DFT results

- LaBiFe2O6 (space group No. 146), FM state: HSE03 calculated energy band gap 2.08 eV [measured: LaBiFe2O6 (orthorhombic perovskite, Pnma): band gap = 2.17 eV (ceramic, UV-Vis-NIR diffuse reflectance)]
- PtAl2 (space group No. 123): LDA calculated energy band gap 0.00 eV [measured: PtAl2 (Fm-3m): band gap = 0 eV (a metal, no gap)]